Computed values

crystal; space group; observed; method; result
Cu6AuZn; #187; -; r2SCAN; "orbital-resolved DOS at EF for Cu 3d (eV⁻¹ per Cu atom) 0.096; orbital-resolved DOS at EF for Au 5d (eV⁻¹ per Au atom) 0.091; orbital-resolved DOS at EF for Zn 3d (eV⁻¹ per Zn atom) 0.007"
Ni4Ir3; #139; -; r2SCAN; "orbital-resolved DOS at EF for Ni 3d (eV⁻¹ per Ni atom) 1.17; orbital-resolved DOS at EF for Ir 5d (eV⁻¹ per Ir atom) 0.86"
La4FeAl; P-1; -; r2SCAN; "occupation n_5d per La atom 2.3; centre of gravity of the occupied La 5d states with respect to the Fermi energy -1.29 eV; occupation n_4f per La atom 0.1; centre of gravity of the occupied La 4f states with respect to the Fermi energy -0.90 eV; occupation n_3d per Fe atom 6.7; centre of gravity of the occupied Fe 3d states with respect to the Fermi energy -2.36 eV"
HfMnSb; #62; -; r2SCAN+SOC; "magnetocrystalline anisotropy energy per unit volume 0.81 MJ/m³; anisotropy energy E_ani 0.29 meV per magnetic atom"
Fe4Pd5Cu; #123; -; r2SCAN; calculated Eg 0.00 eV
Cu3RuO6; R-3; -; r2SCAN+U; "average volume of copper atoms by Bader partitioning 9.3 Å3; average volume of ruthenium atoms by Bader partitioning 9.3 Å3; average volume of oxygen atoms by Bader partitioning 10.9 Å3"
RbS2; #122; -; HSE06; calculated Eg 3.01 eV
Sn3GeS4; #6; Ge0.25Sn0.75S (Pnma): band gap 1.27 eV (nanostructure, diffuse reflectance); HSE06; calculated Eg 1.13 eV